DFT results

| Crystal | Space group | Case | Method | Remark | Volume [Å³ per atom] | experimental value |
|---|---|---|---|---|---|---|
| GeO₈Si₂Sn | Pmmm | +0.8% uniaxial strain along [010] | MACE-MPA-0+D3(BJ) (machine-learned potential) | - | 9.5 | - |
| IrPd2NiGe2 | P-4m2 | - | PET-MAD-S 1.6 (machine-learned potential) | - | 14.5 | - |
| h-barium titanate | - | -3% biaxial strain in the (0001) plane | MACE-MPA-0 (machine-learned potential) | - | 13.0 | unstrained BaTiO3 (P63/mmc): volume 13.21 Å³/atom (296 K, diffraction) |
| GaAl3Sb4 | Pmm2 | at 4 GPa | DFT (PBEsol) | - | 22.2 | - |
| w-indium nitride | - | -1.5% biaxial strain in the (11-20) plane | DFT (PBEsol) | - | 15.3 | unstrained InN (P63mc): volume 15.39 Å³/atom (diffraction) |
| InO₇ScSi₂ | C2 | - | DFT (PBE) | - | 12.1 | - |
| lithium gallate | Pna2₁ | -1% uniaxial strain along [010] | MACE-MPA-0+D3(BJ) (machine-learned potential) | - | 10.9 | unstrained LiGaO2 (Pna21): volume 10.75 Å³/atom (diffraction) |
| CSTl₂V | P6̄m2 | - | DFT (PBEsol) | - | 19.4 | - |
| O₆Sn₂TaTi | P4/mmm | - | MACE-MPA-0 (machine-learned potential) | - | 13.2 | - |
| LiCdPO4 | Pnma | - | SevenNet-0 (machine-learned potential) | - | 12.1 | LiCdPO4 (Pna21): volume 11.54 Å³/atom (diffraction) |
| MoReS₈W₂ | P3m1 | -1.2% uniaxial strain along [11-20] | PBE+D3(BJ) | - | 17.1 | - |
| Si₃TiV₄ | I4/mcm | +2.4% biaxial strain in the (001) plane | DFT-LDA | - | 13.1 | - |
| In3PAs2 | C222 | - | DFT (PBEsol) | - | 27.3 | - |
| kappa-AlCFe₃ | - | - | DFT-LDA | doubtful | 9.8 | - |
| LiAg2 | Fd-3m | - | DFT (PBE) | - | 19.8 | - |
| Ge₅SiSn₄ | R3m | - | DFT (PBEsol) | - | 27.1 | - |
| SbTe₄ | P4/mcc | +0.8% biaxial strain in the (001) plane | DFT (PBEsol) | - | 31.0 | - |
| O₆Pb₂SnTi | R3m | - | LAK | - | 13.3 | - |
| delta-titanium nitride | - | +2% biaxial strain in the (110) plane | DFT (PBEsol) | - | 9.5 | unstrained TiN (Fm-3m): volume 9.51 Å³/atom (diffraction) |
| KNaSe | F4̄3m | - | DFT (r2SCAN) | - | 32.4 | KNaSe (Pnma): volume 28.00 Å³/atom (diffraction) |
| cubic perovskite cesium thallium trichloride | Fm3̄m | - | DFT (PBEsol) | - | 33.1 | - |
| tin(II) iodide | C2/m | - | rVV10 | - | 41.3 | - |
| titanium diselenide | Pca2₁ | at 2 GPa | SevenNet-0 (machine-learned potential) | - | 20.3 | TiSe2 (P-3m1) at ambient pressure: volume 21.80 Å³/atom (diffraction) |
| marshite (copper(I) iodide) | - | - | DFT (r2SCAN) | - | 27.3 | volume 29.08 Å³/atom (diffraction) |